Simulation summary

cubic Sc₃LaN₄ in P-43m, #215 by PET-MAD-S 1.6+D3(BJ) (machine-learned potential) → direction-averaged lattice contribution to the thermal conductivity at room temperature 17.74 W/m·K, direction-averaged lattice contribution to the thermal conductivity at room temperature with every element isotopically pure 17.74 W/m·K
tetragonal Al₂Ga₂InAs₅ in I-4m2, #119 by DFT-HSE06 → unit cell dimension a 4.074 Å, unit-cell edge length c 28.90 Å, mass density 4.727 g/cm³, average nearest-neighbor distance ⟨d_NN⟩ 2.483 Å, shortest Ga–X distance (X in the first shell) 2.467 Å, maximum first-shell bond length around gallium 2.478 Å
orthorhombic Mg₃CdS₃Se in Pmm2, #25 by PBEsol+D3(BJ)-ATM → hole eff. mass (directional harmonic avg.) 0.558 mₑ, polycrystalline shear modulus in the Voigt-Reuss-Hill approximation 16.18 GPa, aggregate Young's modulus Y (VRH) 44.48 GPa, Poisson's ratio (Voigt–Reuss–Hill average) 0.375, polycrystalline longitudinal elastic wave velocity v_l 5.019 km s⁻¹
orthorhombic magnesium sulfate (MgSO₄) in Cmcm, #63, at 2.5 GPa by DFT-PBEsol (remark: without LO-TO splitting) → highest optical phonon frequency at Γ 1262 cm-1 [observed: MgSO4 (Pnma) at ambient pressure: highest zone-centre phonon 1256 cm⁻¹ (powder, Raman spectroscopy)]
rhombohedral Pb₂CaBr₆ in R-3m, #166 by PBE0 → theoretical minimum direct energy gap 4.195 eV
tetragonal Nb₂CuSb₃ in P-4m2, #115, +1.5% uniaxial strain along [001], other dimensions held by PET-MAD-S 1.6 (machine-learned potential) (remark: without LO-TO splitting) → highest optical phonon frequency at Γ 202 cm-1
tetragonal zircon BVO, +0.8% uniaxial strain along [100] by DFT-HSE06 → min. optical phonon freq. at Γ (imag. as negative) 35.13 cm-1
monoclinic tungsten(VI) oxide (WO₃) in P2₁/c, #14 by DFT-r2SCAN → atomic volume 13.3 Å³/atom [observed: WO3 (P4/nmm): volume 13.83 Å³/atom (diffraction)]